Compound	Symmetry	Theory	Remark	Result	experiment
CuBi2O4	P4/ncc	r2SCAN	-	largest atomic moment 0.62 μB; magnetisation 0.00 T; lead of parallel spins over the best other order -11 meV per magnetic atom	ordered moment = 0.85 μB (for Cu, by neutron diffraction)
GdPt2Si2	P4/nmm	r2SCAN	-	largest atomic moment 7.09 μB; magnetisation 0.00 T; size of the spin polarisation at Fermi level 0.0 %; lead of parallel spins over the best other order -2 meV per magnetic atom	-
MoVCr2O8	Cm	r²SCAN+U	-	largest atomic moment 2.39 μB; magnetisation 0.66 T; lead of parallel spins over the best other order 7 meV per magnetic atom	-
V2Li7O2Cl9	C2/m	r²SCAN+U+rVV10	the magnetic order is undecided	largest atomic moment 1.51 μB; magnetisation 0.14 T; lead of parallel spins over the best other order 0.0 meV per magnetic atom	-
MnCdSe2	P3m1	r2SCAN	-	largest atomic moment 4.31 μB; magnetisation 0.00 T; lead of parallel spins over the best other order -61 meV per magnetic atom	-
EuCsCl3	Pm-3m	r2SCAN	-	largest atomic moment 6.85 μB; magnetisation 0.46 T; lead of parallel spins over the best other order 1 meV per magnetic atom	-
HfTi3As2	Pmn21	r2SCAN	the magnetic order is undecided	largest atomic moment 0.32 μB; magnetisation 0.00 T; size of the spin polarisation at Fermi level 0.0 %; lead of parallel spins over the best other order -3 meV per magnetic atom	-
TiCrO3	P-1	r²SCAN+U	-	largest atomic moment 2.44 μB; magnetisation 0.00 T; lead of parallel spins over the best other order -14 meV per magnetic atom	-
FeIr3	Cmmm	r2SCAN	-	largest atomic moment 3.26 μB; magnetisation 0.00 T; size of the spin polarisation at Fermi level 0.0 %; lead of parallel spins over the best other order -134 meV per magnetic atom	-
HgIn(CO3)2	R-3	r2SCAN	-	largest atomic moment 0.28 μB; magnetisation 0.00 T; lead of parallel spins over the best other order -27 meV per magnetic atom	-
GdSiTe3	C2/m	r²SCAN+rVV10	-	largest atomic moment 7.05 μB; magnetisation 0.00 T; lead of parallel spins over the best other order -0.8 meV per magnetic atom	-
MoF4	Cmmm	r²SCAN+U	-	largest atomic moment 1.23 μB; magnetisation 0.00 T; lead of parallel spins over the best other order -29.3 meV per magnetic atom	-
La5Sb3	P6_3/mcm	r²SCAN+rVV10	the magnetic order is undecided	largest atomic moment 0.29 μB; magnetisation 0.07 T; size of the spin polarisation at Fermi level 16 %; lead of parallel spins over the best other order 1 meV per magnetic atom	-
GdLaNa2Te4	P2/m	r²SCAN+rVV10	-	largest atomic moment 7.03 μB; magnetisation 0.00 T; lead of parallel spins over the best other order -1 meV per magnetic atom	-
NaAgPO4	Pccm	r2SCAN	-	largest atomic moment 0.37 μB; magnetisation 0.00 T; lead of parallel spins over the best other order -58 meV per magnetic atom	-
Cr3CsO8	P-3	r2SCAN	the magnetic order is undecided	largest atomic moment 2.25 μB; magnetisation 0.18 T; lead of parallel spins over the best other order 0.0 meV per magnetic atom	-